First-principles data

At the PW91 level, NaBiHf2O6 (P4mm) shows an electron effective mass of 0.97 m₀.

According to HSE06, H4PF (P63mc) has a theoretical minimum direct energy gap of 7.189 eV.

At the PBEsol level, CaFe2O4-type CaCo₂O₄ (uniaxially strained by -1% along [100]) shows a volume per atom of 9.1 Å3/atom.

According to LDA, ScAl₃O₆ (P3̄m1) (under an applied pressure of 12 GPa) has a ⟨ε∞⟩ of 3.688.

At the MACE-MPA-0 (machine-learned potential) level, Mn3SSe2 (C2/m) (+1.5% biaxial strain in the (010) plane) shows a strain energy per atom of 2.667 meV atom⁻¹ and a mean in-plane stress σ∥ (positive = tensile) of 1.490 GPa.

At the PBEsol level, KLi₆BiO₆ (R3̄m) shows a theoretical electronic band gap of 1.48 eV.

At the MACE-MPA-0 (machine-learned potential) level, 2H delafossite copper indium oxide (-3.6% biaxial strain in (0001), no Poisson relaxation) shows a lowest zone-centre optic mode frequency (negative when imaginary) of 29.11 cm⁻¹.

At the SevenNet-l3i5 (machine-learned potential) level, elemental bismuth (Fm3̄m) shows a volume per atom of 31.6 Å3/atom. Experiment gives Bi (R-3m) a volume of 35.39 Å³/atom (diffraction).

According to revPBE, Rb₃Lu₂P₃ (R3̄m) has an enthalpy of formation of -0.54 eV per atom.

According to WC, a two-dimensional (2D) nanosheet of NiBrI (at the lattice parameters of NiClI) has a highest spin magnetic moment among all atomic sites of 1.280 μ_B.

According to CHGNet 0.3.0 (machine-learned potential), In₄AlBN₆ (P3m1) (under an applied pressure of 8 GPa) has a volume per atom of 12.8 Å3/atom.

At the PBEsol level, Mg₅ZnO₆ (Cmmm) (under an applied pressure of 2.5 GPa) shows a hole eff. mass (directional harmonic avg.) of 0.815 m₀.

According to PBE, Zn₇S₆Se (R3m) has an electron effective mass of 0.16 m₀.

At the LDA level, ordered W₀.₅Mo₀.₅S₁.₅Te₀.₅ (P3m1) (under biaxial strain of +3% in the (0001) plane) shows a strain energy per atom of 25.66 meV atom⁻¹ and a mean in-plane stress σ∥ (positive = tensile) of 7.287 GPa.

At the r²SCAN level, AlB₅As₆ (Amm2) (remark: doubtful: it includes the strain energy of another functional's geometry) shows an enthalpy of formation of 0.37 eV per atom.

According to PET-OMAD-S (machine-learned potential), SnSi₁₁ (Cm) (uniaxially strained by -1.5% along [001]) has a volume per atom of 20.9 Å3/atom.

At the PBE level, LaScMn₂O₆ (P3̄m1) shows a highest spin magnetic moment among all atomic sites of 3.932 μ_B.

According to PBE, PtNiGeSi (Pmc21) has a density of states N(E) averaged over approximately EF ± 0.2 eV of 0.279 states/eV per atom.

According to PBE, zirconium(IV) oxide (Pca2₁) (uniaxially strained by +0.8% along [001]) has a longest Zr–X distance (X = first-shell neighbor) of 2.304 angstrom and a ⟨ε⊥⟩ of -0.183 %.

At the PBE level, ordered GaP₀.₇₅As₀.₂₅ (P4̄m2) (at the lattice parameters of In₄P₃As) (remark: without LO-TO splitting) shows a highest optical phonon frequency at Γ of 276 cm⁻¹.

According to optB88-vdW, Fe₂Co₂N (P4/mmm) (under an applied pressure of 7.5 GPa) has a magnetization M of 1.45 μ_B/atom.

At the PBE level, TaMnAl₁₀ (P312) (remark: doubtful: it includes the strain energy of another functional's geometry) shows an enthalpy of formation of -0.16 eV per atom.

At the LDA level, ordered Si₀.₅Ge₀.₂₅Sn₀.₂₅ (P3m1) (uniaxially strained by -1.6% along [112̄0]) shows a theoretical electronic band gap of 0.00 eV.

At the MACE-MPA-0+D3(BJ) (machine-learned potential) level, α-titanium nitride bromide (Pmmn) (uniaxially strained by -4.5% along [001]) (remark: without LO-TO splitting) shows a highest optical phonon frequency at Γ of 578 cm⁻¹.